Calculated properties

Compound	Symmetry	System	Theory	Remark	Result	expt.
cubic STO	Pm$\bar{3}$m	-	r2SCAN	without LO-TO splitting	highest Γ-point phonon frequency 546 cm^-1	highest zone-centre phonon 544 cm⁻¹ (cubic perovskite, single crystal, 300 K, infrared ellipsometry)
Ti2VSnSe8	P-3m1	-	PBE+D3(BJ)	-	cell volume per atom 21.5 Å3/atom	-
monoclinic soda ash	-	+3.6% isotropic strain within the (100) plane	revPBE+D3(BJ)	-	calculated lowest direct bandgap 4.246 eV	-
Mg$_2$CdZnO$_4$	R$\bar{3}$m	-	RPBE	-	frequency of the lowest Γ-point optical mode (negative values denote imaginary frequencies) 80.44 cm^-1	-
ordered Zr$_{0.25}$Ti$_{0.75}$O$_2$	P2/m	-2% isotropic strain within the (010) plane	PBEsol	-	E$_{strained}$ − E$_{unstrained}$ 10.21 meV/atom; avg. in-plane stress (+ = tension) -7.647 GPa	-
PdAuSn$_8$	C222	under uniaxial strain of +0.8% in the [010] direction	PBEsol	-	cell volume per atom 24.2 Å3/atom	-
ReO3-type tungsten(VI) oxide	-	-0.8% isotropic strain within the (110) plane	LDA	doubtful	cell volume per atom 13.2 Å3/atom	unstrained WO3 (P21/c): volume 13.24 Å³/atom (diffraction)
KLuHf2O6	Amm2	at 15 GPa	MACE-MPA-0 (machine-learned potential)	-	cell volume per atom 12.8 Å3/atom	-
InGa$_2$Sb$_3$	P3m1	-	LDA	-	frequency of the lowest Γ-point optical mode (negative values denote imaginary frequencies) 33.35 cm^-1	-
Cs$_2$LiMnC$_6$N$_6$	Fm$\bar{3}$m	under uniaxial strain of -1% in the [110] direction	PBE	-	net magnetization 0.12 μ_B/atom	-
ScInO$_3$	Cm	-	PBEsol	doubtful: it includes the strain energy of another functional's geometry	heat of formation -2.54 eV atom⁻¹	-
gray selenium	-	-	PBE+D3	doubtful: it relaxed to a cell whose proportions differ from the given one's by over 8%	cell volume per atom 26.0 Å3/atom	volume 27.26 Å³/atom (diffraction)
Al$_4$NP$_2$As	R3m	-	PBE	-	heat of formation -0.52 eV atom⁻¹	-
Hf$_2$TiC$_3$	P$\bar{3}$m1	+0.75% isotropic strain within the (0001) plane	PBE	-	average DOS within approximately ±0.2 eV of the Fermi level 0.148 states/eV per atom; E$_{strained}$ − E$_{unstrained}$ 2.029 meV/atom; avg. in-plane stress (+ = tension) 3.845 GPa	-
PbI$_2$ (lead(II) iodide)	-	sheet	optB88-vdW	-	directionally averaged hole effective mass (harmonic mean) 1.274 m_e; mean in-plane stiffness (2D Young's modulus) 14.19 N/m	-
AlGaAs2	P-4m2	on the lattice of AlGaP2	LDA	-	electron effective mass 0.36 m_e	-
BaSrHf2O6	P4/mmm	[110] axis strained uniaxially by +1%	r2SCAN	-	lattice parameter a 4.148 Å; unit-cell parameter c 8.256 Å; crystal density 7.926 g/cc; average nearest-neighbour interatomic distance 2.230 Å; minimum first-shell distance around Hf 2.037 Å; longest Hf bond length in the first coordination shell 2.091 Å	-
K2Na2OI2	I4/mmm	+5.4% shear strain between [100] and [001]	r2SCAN	-	E$_{strained}$ − E$_{unstrained}$ 1.717 meV/atom; shear stress 0.332 GPa	-
Ta$_3$VS$_{10}$	Pmm2	under 4 GPa	optB88-vdW	-	average DOS within approximately ±0.4 eV of the Fermi level 0.448 states/eV per atom	-
CoSn	P6$_3$/mmc	-	WC	-	net magnetization 0.38 μ_B/atom	-
EuMgGe	Pnma	-	PBE+U	-	cell volume per atom 25.4 Å3/atom	-
Zr$_2$CSi	Pmmn	under 4.5 GPa	PBE	-	cell volume per atom 15.7 Å3/atom	-
TiCoNi$_2$Ge$_4$	Pm	-	PBEsol	doubtful	lattice parameter a 5.407 Å; unit-cell parameter b 3.702 Å	-
LaFeO3	R3m	-	PBE+U	-	largest on-site spin moment 4.114 μ_B	LaFeO3 (Pnma): ordered moment 4.4 μB (for Fe, 110 K, neutron powder diffraction)